Simulation summary

compound & space group & case & functional & remark & highest zone-center phonon frequency [cm-1] & lab value \\
\hline
Ga2Zn & P4/mmm & - & PET-OMat-S (machine-learned potential) & without LO-TO splitting & 198 & - \\
CoNiSiSn & P4mm & - & PET-OMat-S (machine-learned potential) & without LO-TO splitting & 325 & - \\
rocksalt OZn & - & - & SCAN & without LO-TO splitting & 237 & OZn (P63mc): highest zone-centre phonon 551.7 cm⁻¹ (single crystal, 10 K, inelastic neutron scattering) \\
Bi2SeTe2 & R-3m & -4.5% biaxial strain in the (0001) plane, other dimensions held & SevenNet-0+D3(BJ) (machine-learned potential) & without LO-TO splitting & 164 & unstrained Bi2SeTe2 (R-3m): highest zone-centre phonon 154.7 cm⁻¹ (4 K, Raman scattering) \\
Au3In2Sb5 & R3m & - & PET-OMat-S (machine-learned potential) & without LO-TO splitting & 152 & - \\
KMgSb & P4/nmm & -1% biaxial strain in the (001) plane & LDA & doubtful; without LO-TO splitting & 307 & - \\
D022 TiAl3 & I4/mmm & -0.8% uniaxial strain along [110] & LDA & without LO-TO splitting & 370 & - \\
rutile GeO2 & - & -0.8% uniaxial strain along [100] & WC & without LO-TO splitting & 811 & unstrained GeO2 (rutile-type, P42/mnm): highest zone-centre phonon 873 cm⁻¹ (300 K, micro-Raman spectroscopy) \\
Ga6P5As & R3 & - & GFN1-xTB (tight binding) & without LO-TO splitting & 330 & - \\
O3PbSn & Amm2 & +2.25% biaxial strain in the (010) plane, other dimensions held & LDA & without LO-TO splitting & 594 & - \\
4H-Ge & P6_3/mmc & - & SevenNet-0 (machine-learned potential) & without LO-TO splitting & 202 & Ge (diamond type, Fd-3m): highest zone-centre phonon 301 cm⁻¹ (Raman scattering) \\
N2RuTa & P3m1 & - & PET-MAD-S 1.6 (machine-learned potential) & without LO-TO splitting & 662 & - \\
wurtzite CdS & P6_3mc & +4.5% shear strain between [11-20] and [0001] & r²SCAN & without LO-TO splitting & 295 & CdS (F-43m): highest zone-centre phonon 246 cm⁻¹ (film, 4.1 nm, 100 K, in situ resonant Raman) \\
MgCoAu & Amm2 & - & SevenNet-0 (machine-learned potential) & without LO-TO splitting & 297 & - \\
AsIn3P2 & Imm2 & - & GGA-PBEsol & without LO-TO splitting & 322 & - \\
beta-N4Si3 & - & at 2.5 GPa & GGA-PBEsol & without LO-TO splitting & 1055 & N4Si3 (beta, P63/m) at ambient pressure: highest zone-centre phonon 1045 cm⁻¹ (ceramic, 300 K, micro-Raman) \\